DFT results

[DFT-PBEsol] cubic CaPtSi (space group No. 198): cell volume per atom = 20.9 A^3/atom
[vdW-DF-C09] monoclinic CaPdGa2Si (space group No. 5): cell volume per atom = 18.2 A^3/atom
[DFT-PBEsol] cubic Hf4Ni7PdSn4 (space group No. 215): cell volume per atom = 15.2 A^3/atom
[DFT-r2SCAN] Ca6Sc2N2Bi3Sb (space group C2): cell volume per atom = 25.0 A^3/atom
[r2SCAN+SOC] orthorhombic Hf2TiRu4Al (space group No. 47): cell volume per atom = 15.4 A^3/atom
[DFT-PBEsol] tetragonal Cd4Zr3ScBi4 (space group No. 121): cell volume per atom = 24.4 A^3/atom
[DFT-HSE06] monoclinic ordered Ta0.5Nb0.5As (space group No. 7): cell volume per atom = 17.2 A^3/atom
[PET-OMat-S (machine-learned potential)] rhombohedral Pb4SnSeTe4 (space group No. 166): cell volume per atom = 33.8 A^3/atom
[PET-OMat-S (machine-learned potential)] monoclinic Pt3Ge (space group No. 12): cell volume per atom = 15.7 A^3/atom
[SevenNet-l3i5 (machine-learned potential)] Hf4Zr8AgAu3 (space group I4/mmm): cell volume per atom = 21.6 A^3/atom
[MACE-MPA-0 (machine-learned potential)] SrSc2S4 (space group Cmcm): cell volume per atom = 21.9 A^3/atom; vs observed: SrSc2S4 (Pnma): volume = 21.44 Å³/atom (diffraction)
[DFT-PBEsol] V3B2 (space group Cmcm): cell volume per atom = 10.3 A^3/atom; vs observed: V3B2 (P4/mbm): volume = 10.02 Å³/atom (diffraction)
[DFT-PBEsol] tetragonal Y3AuZn2 (space group No. 123): cell volume per atom = 21.9 A^3/atom
[DFT-PBEsol] monoclinic MgCuAgZn6 (space group No. 8): cell volume per atom = 14.4 A^3/atom
[DFT (LDA)] tetragonal Cs2PdH2 (space group No. 139): cell volume per atom = 23.7 A^3/atom
[DFT-r2SCAN] hexagonal Nb4B7C (space group No. 187): cell volume per atom = 9.7 A^3/atom